First-principles data

Pt4Zn3Ga3 [P2/m], +2.4% biaxial strain in the (001) plane by PBE => electronic density of states near the Fermi level (within about 0.2 eV) 0.369 states/eV per atom, energy difference ΔE with respect to the unstrained lattice 10.21 meV atom⁻¹, average of the two in-plane principal stresses (tension taken as positive) 3.898 GPa
zincblende indium phosphide, biaxial ε_∥ = -3%, (001) plane by CHGNet 0.3.0 (machine-learned potential) => lowest q = 0 optical phonon frequency ν_opt (minus sign if imaginary) 169.1 1/cm
cubic magnesium stannide, +3% shear deformation between [001] and [110] by PET-OMAD-S (machine-learned potential) => lowest q = 0 optical phonon frequency ν_opt (minus sign if imaginary) 179.1 1/cm
cubic YVO3 [Pm-3m, cubic] by PET-OMat-S (machine-learned potential) (remark: not the ground state) => polycrystalline P-wave velocity 6.859 km s⁻¹, polycrystalline transverse sound velocity 3.323 km s⁻¹, Θ_D (elastic) 488.7 K
monoclinic In2GaAlSb4 [Pm, monoclinic], biaxial ε_∥ = +0.8%, (100) plane by PBEsol => energy difference ΔE with respect to the unstrained lattice 0.843 meV atom⁻¹, average of the two in-plane principal stresses (tension taken as positive) 0.519 GPa
tetragonal BaCoS2 [P4/nmm, tetragonal] by PBEsol => average volume per atom 20 Å^3/atom [observed: volume 23.32 Å³/atom (diffraction)]
GaAlPAs [Pmm2], -2.4% uniaxial strain along [010] by GFN1-xTB (tight binding) => energy difference ΔE with respect to the unstrained lattice 3.855 meV atom⁻¹, uniaxial tensile stress (negative in compression) -2.376 GPa
La2RuAlO6 [I4/m], -1% biaxial strain in the (001) plane by PBEsol => lattice parameter a 5.363 angstrom, lattice parameter c 7.879 angstrom, ρ 7.355 g/cc, average nearest-neighbour interatomic distance 2.011 angstrom, shortest bond length from Al to its first coordination sphere 1.865 angstrom, d_max from Al to its first coordination shell 1.911 angstrom